Calculated properties

PET-OMat-S+D3(BJ) (machine-learned potential) run on monoclinic HfTi₂VO₈ [Pm], +2.4% uniaxial strain along [100] finished: mean atomic volume = 11.0 Å³ per atom
DFT-PBE run on orthorhombic TaSiCSn [Pmm2], -1.6% biaxial strain in the (001) plane finished: mean atomic volume = 16.8 Å³ per atom
DFT-r2SCAN run on trigonal ordered In₀.₅Ga₀.₅N [P3m1] finished: mean atomic volume = 13.6 Å³ per atom
DFT-PBEsol run on cubic ordered Ge₀.₁₂₅Si₀.₈₇₅ [P4̄3m] finished: mean atomic volume = 20.4 Å³ per atom
PET-OMAD-S (machine-learned potential) run on rhombohedral CsGa₇ [R3̄m] finished: mean atomic volume = 22.4 Å³ per atom; vs experiment: volume 22.97 Å³/atom (diffraction)
MACE-MPA-0 (machine-learned potential) run on rhombohedral InBPSb [R3m], at 1.5 GPa finished: mean atomic volume = 21.8 Å³ per atom
PET-OMAD-S (machine-learned potential) run on B2AlN3 [P3m1] finished: mean atomic volume = 7.4 Å³ per atom
MACE-MPA-0+D3(BJ) (machine-learned potential) run on α-BeI2 [Ibam], -0.8% uniaxial strain along [001] finished: mean atomic volume = 32.0 Å³ per atom; vs experiment: unstrained BeI2 (Ibam): volume 34.29 Å³/atom (diffraction)
PET-MAD-S 1.6 (machine-learned potential) run on 6R-CaSi₂, started as R-3m (form 2) finished: mean atomic volume = 21.9 Å³ per atom; vs experiment: CaSi2 (P-3m1): volume 22.25 Å³/atom (diffraction)
DFT (LDA) run on orthorhombic CdGa₂As₂ [Cmmm] finished: mean atomic volume = 19.5 Å³ per atom
MACE-MPA-0 (machine-learned potential) run on Bi2O2Se [I4/mmm] finished: mean atomic volume = 19.1 Å³ per atom; vs experiment: volume 18.49 Å³/atom (diffraction)
optB88-vdW run on SnGeSi2O8 [Imm2] finished: mean atomic volume = 9.6 Å³ per atom
rev-vdW-DF2 run on orthorhombic InB₇N₈ [Amm2], at 4 GPa finished: mean atomic volume = 9.0 Å³ per atom
DFT (LDA) run on tetragonal Cd₂SnSe₂Te [I4/mmm] finished: mean atomic volume = 24.6 Å³ per atom
PET-OMat-S (machine-learned potential) run on monoclinic Cd₆S₃Se₂Te [Cm] finished: mean atomic volume = 29.0 Å³ per atom
GFN1-xTB (tight binding) run on trigonal ordered WS₁.₇₅Te₀.₂₅ [P3m1], -1.5% uniaxial strain along [11-20] finished: mean atomic volume = 17.1 Å³ per atom
MACE-MPA-0 (machine-learned potential) run on trigonal EuMg₂Bi₂ [P3̄m1] finished: mean atomic volume = 31.5 Å³ per atom; vs experiment: volume 30.90 Å³/atom (173 K, diffraction)
SevenNet-0 (machine-learned potential) run on PtCuAl2 [P3m1] finished: mean atomic volume = 15.1 Å³ per atom
DFT-PBEsol run on rhombohedral AgAu₃O₂ [R3̄m], -1.5% biaxial strain in the (0001) plane finished: mean atomic volume = 17.1 Å³ per atom
DFT-PBEsol run on trigonal Ag₅InAsO₆ [P312], +1.5% biaxial strain in the (0001) plane finished: mean atomic volume = 13.4 Å³ per atom
DFT (LDA) run on cubic Na₂O [Pn3̄m], at 2 GPa finished: mean atomic volume = 18.9 Å³ per atom; vs experiment: Na2O (Fm-3m) at ambient pressure: volume 14.25 Å³/atom (diffraction)
SevenNet-l3i5 (machine-learned potential) run on CdPbO3 [R32] finished: mean atomic volume = 14.6 Å³ per atom
RPBE run on rhombohedral ordered MgTe₀.₂₅Se₀.₇₅ [R3m] finished: mean atomic volume = 29.6 Å³ per atom
DFT-PBEsol run on tetragonal PbTi₂SnO₆ [P4/mmm] finished: mean atomic volume = 11.9 Å³ per atom
PET-OMAD-S (machine-learned potential) run on monoclinic ordered InP₀.₆₂₅As₀.₃₇₅ [Pm], +1.6% uniaxial strain along [100] finished: mean atomic volume = 26.6 Å³ per atom
GFN1-xTB (tight binding) run on trigonal ordered Ge₀.₆₂₅Si₀.₃₇₅ [P3m1], at 1 GPa finished: mean atomic volume = 23.1 Å³ per atom
DFT-PBEsol run on rhombohedral Sc₂O₃ [R3̄] finished: mean atomic volume = 12.2 Å³ per atom; vs experiment: Sc2O3 (Ia-3): volume 11.89 Å³/atom (296 K, diffraction)
DFT-PBEsol run on tetragonal Fe₆PtAg [P4/mmm] finished: mean atomic volume = 12.6 Å³ per atom
DFT-PBE run on Ca4PVS8 [C2/m] finished: mean atomic volume = 21.6 Å³ per atom
PET-OMat-S (machine-learned potential) run on monoclinic ordered SnGeSe₁.₅Te₁.₅ [Cm] finished: mean atomic volume = 28.0 Å³ per atom
DFT-PBE run on monoclinic Ru₂GaP [P2₁] finished: mean atomic volume = 14.0 Å³ per atom
AM05 run on tetragonal BaMoS₄ [I4₁/a], -3% uniaxial strain along [001] finished: mean atomic volume = 27.7 Å³ per atom